Simulation summary

* YTh$_3$C$_2$As$_2$ (R-3m, rhombohedral), spin-orbit: if heavy: the Boltzmann equation for a metal (on r2SCAN's electron-phonon coupling, with PBEsol's spin-orbit correction) r2SCAN electron-phonon resistivity at 300 K, SOC-corrected where applicable 116.84 μΩ-cm, electrical resistivity due to phonon scattering at 300 K in the direction of highest conductivity (r²SCAN plus any spin-orbit coupling correction) 83.87 μΩ-cm, r2SCAN electrical resistivity anisotropy ratio (max/min, including any SOC correction) 6.51, conduction-electron mean free path at 300 K calculated with r2SCAN plus any correction for spin-orbit interaction 3.3 nm, τ$_{Drude}$ (300 K, r2SCAN, SOC-corrected where applicable) 6.4 fs, line resistivity at 8 nm linewidth and 300 K (square cross-section, r2SCAN with any spin-orbit coupling correction) 108.5 μΩ-cm
* NaSc2B2O2 (R-3m): r²SCAN G 109 GPa, elastic modulus (E) 260 GPa
* SbO$_2$ (Pbcn, orthorhombic): r2SCAN+rVV10 intraband plasma frequency for a-axis polarisation 3.68 eV, ħω_p,b 2.03 eV, plasma frequency along the c axis 2.28 eV, max. eigenvalue of the ω$_p$ tensor 3.68 eV
* Li$_2$Ni$_{19}$Si$_6$O$_{32}$(1 0 -1) slab (C2/m, monoclinic): r²SCAN (remark: may be polar) surface energy γ 1.54 J m-2
* InTaO3 (R-3): r²SCAN mean atomic volume 17.6 Å^3/atom
* KMgCrO$_4$F (Pna2$_1$, orthorhombic): r²SCAN formation enthalpy -2.51 eV/atom
* K$_2$NaTlZn$_6$O$_8$ (P2$_1$, monoclinic), temperature: 300: HSE06 lattice thermal conductivity (LTC) along the highest-LTC direction, HSE06-BTE, 300 K 1.38 W/(m K), isotopically pure mean κ$_L$ at 300 K (HSE06, BTE) 1.08 W/(m K), τ$_{4ph}$⁻¹/τ$_{tot}$⁻¹ for heat-carrying phonons at T = 300 K (HSE06, Boltzmann equation) 12.9 %, phonon mean free path at 50% cumulative lattice thermal conductivity at 300 K (BTE, HSE06) 6.7 nm, lattice thermal conductivity along the a axis at 300 K from the Boltzmann transport equation with HSE06 0.86 W/(m K), κ$_L$ along b at 300 K (BTE, HSE06) 1.02 W/(m K)
* BaSrTh2V4O12 (Pm): r2SCAN+U, at 300 K with vibrations finite-temperature volume V at 300 K (r²SCAN+U, vibrations included) 12.43 Å^3/atom
* Ta$_2$Os$_4$ZnSn (P4/mmm, tetragonal): HSE06 net magnetic moment μ 0.00 μB/atom
* MgRu$_2$RhIr$_2$ (P4mm, tetragonal): r²SCAN D$_{calc}$ 13.89 g/cm^3, energy relative to competing phases 137 meV/atom, cohesive energy per atom 5.73 eV/atom, DOS(E$_F$) 0.84 per eV per atom
* CeOCl$_2$(0001) slab (P6$_3$/mmc, hexagonal): r2SCAN+rVV10 surface energy γ 0.12 J m-2
* SrMg$_5$Pd (Cmcm, orthorhombic): r²SCAN D$_{calc}$ 3.12 g/cm^3, energy relative to competing phases 41 meV/atom, cohesive energy per atom 2.31 eV/atom, DOS(E$_F$) 0.40 per eV per atom
* Cr3S4-type Co$_3$Se$_4$: r2SCAN+rVV10 G 53 GPa, elastic modulus (E) 132 GPa
* K$_3$Fe$_2$Sc(SeO$_3$)$_6$ (P-31m, trigonal): r²SCAN formation enthalpy -1.45 eV/atom
* ScCr$_2$Nb$_3$O$_{12}$ (P2/c, monoclinic): PBEsol+U low-frequency dielectric constant 25.4
* Sr8Ni7H24 (Pm-3m): r²SCAN G 42 GPa, elastic modulus (E) 104 GPa
* ReSi$_2$ (P6$_2$22, hexagonal): r²SCAN mean atomic volume 13.1 Å^3/atom [observed: ReSi2 (I4/mmm): volume 12.58 Å³/atom (diffraction)]
* Ba$_{12}$Hf$_6$Zr$_5$TiO$_{36}$ (C2/m, monoclinic): r2SCAN, of the electrons alone, at long wavelengths n 2.123, birefringence 0.001
* LaSb(10-11) slab (P-6m2, hexagonal): r²SCAN surface energy γ 0.77 J m-2
* AlSb(2 0 -1) slab (Cm, monoclinic): r2SCAN+rVV10 surface energy γ 0.63 J m-2
* BiInS$_3$ (P2$_1$/m, monoclinic): r2SCAN+rVV10 largest eigenvalue of κ$_{lat}$ (r2SCAN, phonon BTE, T = 300 K) 2.37 W/(m K)
* CsGeSe$_2$ (C2/m, monoclinic): r2SCAN+rVV10 G 7 GPa, elastic modulus (E) 18 GPa
* LiIrSn$_4$ (I4/mcm, tetragonal): r2SCAN+rVV10 incompressibility 85 GPa
* ScRh3Ga2 (Cmmm), (131) surface: r²SCAN workfunction 4.52 eV